Calculated properties

Q: What does PBEsol give for monoclinic ordered Mg$_{0.5}$Cd$_{0.25}$Zn$_{0.25}$O (#12)?
A: The average volume per atom is 10.5 Å³ per atom.

Q: What does MACE-MPA-0 (machine-learned potential) give for orthorhombic ordered HfSn$_{0.5}$Si$_{0.5}$O$_{4}$ (#65)?
A: The average volume per atom is 11.4 Å³ per atom.

Q: What does PBE give for tetragonal NbO$_{6}$Sr$_{2}$Ti (#123) (+0.8% biaxial strain in the (100) plane)?
A: The average volume per atom is 13.0 Å³ per atom.

Q: What does r2SCAN give for cubic Pb$_{3}$Th (#221)?
A: The average volume per atom is 29.3 Å³ per atom.
In experiments on Pb3Th (Pm-3m), the volume is 28.61 Å³/atom (diffraction).

Task: estimate the PET-MAD-S 1.6 (machine-learned potential) result for cubic CdCl$_{6}$Cs$_{2}$Pb (#225).
Answer: average volume per atom 32.6 Å³ per atom

Task: estimate the rVV10 result for otavite (CdCO3) (R-3c).
Answer: average volume per atom 11.9 Å³ per atom
Experiment gives it a volume of 11.39 Å³/atom (diffraction).

Q: What does PBEsol give for Sc2AlGaN4 (Pmmm)?
A: The average volume per atom is 10.2 Å³ per atom.

Q: What does PET-OMat-S+D3(BJ) (machine-learned potential) give for tetragonal ordered MgSn$_{0.5}$Si$_{0.5}$N$_{2}$ (#82) (-0.75% uniaxial strain along [100])?
A: The average volume per atom is 12.2 Å³ per atom.

Task: estimate the PBE result for hexagonal N$_{2}$TaV (#174).
Answer: average volume per atom 10.5 Å³ per atom

Q: What does PET-OMat-S (machine-learned potential) give for orthorhombic BRe$_{3}$ (#63) (+2% uniaxial strain along [100])?
A: The average volume per atom is 12.7 Å³ per atom.
Experimentally, unstrained BRe3 (Cmcm) has a volume of 12.21 Å³/atom (diffraction).

Q: What does PET-OMat-S (machine-learned potential) give for Sn2GeSi (I212121)?
A: The average volume per atom is 28.7 Å³ per atom.

Q: What does LDA give for cubic ordered Sn$_{0.125}$Si$_{0.375}$Ge$_{0.5}$ (#215)?
A: The average volume per atom is 22.4 Å³ per atom.

Q: What does PET-OMat-S (machine-learned potential) give for tetragonal CoFeLa$_{2}$O$_{6}$ (#123)?
A: The average volume per atom is 11.7 Å³ per atom.

Task: estimate the PET-OMat-S (machine-learned potential) result for tetragonal HfN$_{7}$Ti$_{6}$ (#139) (+2% biaxial strain in the (001) plane).
Answer: average volume per atom 10.3 Å³ per atom

Q: What does r²SCAN+rVV10 give for rock salt SeY?
A: The average volume per atom is 23.7 Å³ per atom.
In experiments on it, the volume is 23.76 Å³/atom (diffraction).

Task: estimate the PBEsol result for SrTi2SnS6 (P4/mmm).
Answer: average volume per atom 20.7 Å³ per atom

Q: What does PBE give for ZrP2 (Pnma) (+3% uniaxial strain along [010])?
A: The average volume per atom is 17.1 Å³ per atom.
Experimentally, unstrained ZrP2 (Pnma) has a volume of 16.69 Å³/atom (diffraction).

Task: estimate the r2SCAN result for trigonal ordered Cd$_{0.5}$Zn$_{0.5}$O (#156).
Answer: average volume per atom 13.9 Å³ per atom

Q: What does GFN1-xTB (tight binding) give for monoclinic Ni$_{3}$PtSi$_{4}$ (#6) (+1.5% biaxial strain in the (001) plane) (remark: doubtful: it relaxed to a cell whose proportions differ from the given one's by over 8%)?
A: The average volume per atom is 14.7 Å³ per atom.

Q: What does SevenNet-l3i5 (machine-learned potential) give for monoclinic Cl$_{2}$CuH$_{4}$O$_{2}$ (#12) (remark: not the ground state; doubtful: it relaxed to a cell whose proportions differ from the given one's by over 8%)?
A: The average volume per atom is 14.6 Å³ per atom.
When Cl2CuH4O2 (Pmna) is measured, the volume is 12.34 Å³/atom (diffraction).

Task: estimate the PBE result for Ag3Cd (P63/mmc).
Answer: average volume per atom 18.2 Å³ per atom

Task: estimate the MACE-MPA-0 (machine-learned potential) result for MnFeNi6 (P4/mmm) (+1.5% biaxial strain in the (100) plane).
Answer: average volume per atom 11.5 Å³ per atom

Task: estimate the PBEsol result for orthorhombic KO$_{8}$Ta$_{3}$ (#59).
Answer: average volume per atom 15.5 Å³ per atom

Q: What does PET-OMAD-S (machine-learned potential) give for GaAlNP (P3m1)?
A: The average volume per atom is 15.5 Å³ per atom.